compound  space group  case  theory  remark  result  expt.
cubic VFeSb  -  lattice parameters set to NbFeSb values  GGA-PBEsol  -  net spin moment 0.00 μB/atom  -
orthorhombic PbZrO3  Amm2  under biaxial strain of +3% in the (100) plane  GGA-PBEsol  -  calculated band gap 2.62 eV  -
hexagonal Mg2In2O5  P6_3/mmc  under biaxial strain of -1% in the (11-20) plane  r²SCAN  -  relative change in the (11-20) interplanar spacing 1.080 %  -
tetragonal MgHfOs2C4  P4mm  -  GGA-PBE  -  average DOS within approximately ±0.2 eV of the Fermi level 0.501 states/eV per atom  -
rhombohedral InAl3O6  R-3  12% unlike-species pairs, R3 ordering  mBJ  doubtful  reciprocal of the direction-averaged inverse hole effective mass 2.165 m₀  -
tetragonal ScMn4Al8  I4/mmm  [100] axis strained uniaxially by +1%  GGA-PBEsol  -  unit cell dimension c 4.862 angstrom; crystallographic density Dx 4.364 g/cm³; nearest-neighbor distance averaged over all atoms 2.543 angstrom; minimum first-shell distance around Al 2.494 angstrom; maximum first-shell Al–neighbour separation r_max 3.141 angstrom; mean transverse strain ε_trans -0.179 %  unstrained ScMn4Al8 (I4/mmm): a = 8.773, c = 5.063 Å (diffraction)
orthorhombic FePtPdNi  Pmm2  -  EAM (force field)  -  bulk elastic modulus 181 GPa  -
RuCoSnAl  P4mm  -  MACE-MPA-0 (machine-learned potential)  -  formation energy per atom -0.26 eV per atom  -
Sr2BiNbO6  Pmm2  -  HSE06@PBE  -  calculated band gap 2.80 eV  -
orthorhombic Sc2BN3  Immm  -  GGA-PBEsol  -  lowest zone-center optical phonon frequency (negative if imaginary) -559.1 cm^-1  -
Hf2NTe  Pmm2  -  GGA-PBEsol  -  average DOS within approximately ±0.2 eV of the Fermi level 0.485 states/eV per atom; ⟨vF⟩ 3.626 10⁵ m/s  -
trigonal LuF3  P-3c1  [0001] axis strained uniaxially by +1.2%  GGA-PBE  -  calculated Eg^dir 8.212 eV  -
tetragonal LiCu4PAs2  P4/mmm  -  GGA-PBEsol  -  formation energy per atom 0.00 eV per atom  -
HfSe2  -  2D sheet, lattice parameters set to HfS2 values  GGA-PBEsol  -  ionization potential (IP) 5.19 eV  -
pyrochlore La2Ti2O7  -  [110] axis strained uniaxially by +0.5%  r²SCAN  -  strain energy Es 0.194 meV atom⁻¹; uniaxial stress (tension positive) 1.225 GPa  -
BiInSb4Te9  -  2D sheet, ε_biax = +0.8% in plane  GGA-PBE  doubtful  ionization potential (IP) 4.83 eV  -